ordered LiTa0.5Nb0.5O3 in R-3 by LDA => K0 160 GPa
InGaAlP3 in P3m1, under biaxial strain of -1% in the (0001) plane by GFN1-xTB (tight binding) => elastic strain energy 2.129 meV per atom, mean in-plane normal stress in the tension-positive convention -1.466 GPa
SnSi2Ge3 in P3m1, +1% biaxial strain in the (0001) plane, other dimensions held by PBEsol => average DOS within approximately ±0.2 eV of the Fermi level 0.045 states/eV per atom, elastic strain energy 2.295 meV per atom, mean in-plane normal stress in the tension-positive convention 1.620 GPa
ordered In0.5Al0.5N in Cm, uniaxially strained by +2.4% along [010] by LAK => computed smallest direct gap 1.907 eV [experiment: In0.5Al0.5N (alloy, wurtzite, P63mc): optical gap = 2.56 eV (film, sputtered on sapphire, degenerate n-type 10^20-10^21 cm-3, Burstein-Moss shifted)]
ordered Cd0.5Zn0.5Se in R3m, under biaxial strain of +1% in the (0001) plane by PBEsol => minimum optical phonon frequency ω_min at the Γ point (imaginary modes negative) 41.45 cm⁻¹
simple cubic antimony, at a pressure of 1 GPa by PBE => unit-cell parameter a 3.089 angstrom, mass density 6.857 g/cm3, average nearest-neighbor distance 3.089 angstrom, d_min(Sb–first shell) 3.089 angstrom, longest Sb bond length in the first coordination shell 3.089 angstrom, volumetric strain -1.688 % [experiment: Sb (Pm-3m) at ambient pressure: a = 3.16 Å (diffraction); Sb (α, R-3m) at ambient pressure: density = 6697 kg/m³ (298 K)]
HfZrCN in Pm, +2% uniaxial deformation along [010], cell otherwise fixed by PBEsol => average DOS within approximately ±0.4 eV of the Fermi level 0.243 states/eV per atom, elastic strain energy 7.081 meV per atom, uniaxial tensile stress (negative in compression) 9.597 GPa
arsenopyrite-type cobalt diantimonide, +2.4% uniaxial deformation along [100], cell otherwise fixed by SevenNet-0 (machine-learned potential) => elastic strain energy 4.965 meV per atom, uniaxial tensile stress (negative in compression) 3.135 GPa